Simulation summary

Crystal, Symmetry, Case, Method, Remark, Result, experimental value
hcp Rh, P63/mmc, at 1.5 GPa, r²SCAN, -, lattice constant a 2.702 Å; lattice constant c 4.347 Å; density 12.44 g/cm³; mean distance to the nearest neighbour 2.675 Å; shortest distance from Rh to its first shell of neighbours 2.675 Å; longest distance from Rh to its first shell of neighbours 2.702 Å, Rh (Fm-3m) at ambient pressure: density = 12.41 g/cm³ (at STP)
tetragonal SnSrHf2O6, "P4/mmm, #123", -, SevenNet-0 (machine-learned potential), without LO-TO splitting, top optical phonon 812 cm-1, -
R8 germanium, -, -, r²SCAN, doubtful: it includes the strain energy of another functional's geometry, energy relative to the lonsdaleite structure 154.2 meV/atom, -
monoclinic Sn3GeO8, "P2/m, #10", -, MACE-MPA-0 (machine-learned potential), -, shear modulus (Hill average) 92.38 GPa; Young's modulus (Hill average) 237.2 GPa; Poisson's ratio (Hill average) 0.284; longitudinal speed of sound in a polycrystal 6.854 km/s; transverse speed of sound in a polycrystal 3.767 km/s; elastic Debye temperature 548.6 K, -
trigonal SnGe2SeTe2, "P3m1, #156", strained +5.4% in shear between [0001] and [1-100], HSE06@PBE, -, computed band gap 0.35 eV, -
AgI, Fm-3m, -, PBE+D3, -, volume 28.4 Å³/atom, AgI (P6mm): volume = 34.45 Å³/atom (diffraction)
trigonal TiSiC2, "P3m1, #156", under 6 GPa pressure, GGA-PBE, without LO-TO splitting, top optical phonon 820 cm-1, -
cubic diamond (carbon), -, -2% uniaxial strain parallel to [001], vdW-DF-cx, without LO-TO splitting, top optical phonon 1337 cm-1, "unstrained C (diamond, Fd-3m): highest zone-centre phonon = 1332 cm⁻¹ (single crystal, T2g, Raman)"
CuGaBr4, C2/m, +0.5% uniaxial strain along [010], PBE+D3(BJ), doubtful, lattice constant a 12.40 Å; mean transverse strain -0.480 %, -
Zn2SSe, Cm, -, GGA-PBEsol, -, computed band gap 1.58 eV, -
TaWSe4, -, sheet, GGA-PBE, -, density of states within about 0.2 eV of the Fermi level 0.542 states/eV per atom, -
cubic lead(II) titanate, -, -, GW (G₀W₀@PBE), -, computed smallest direct gap 3.050 eV, -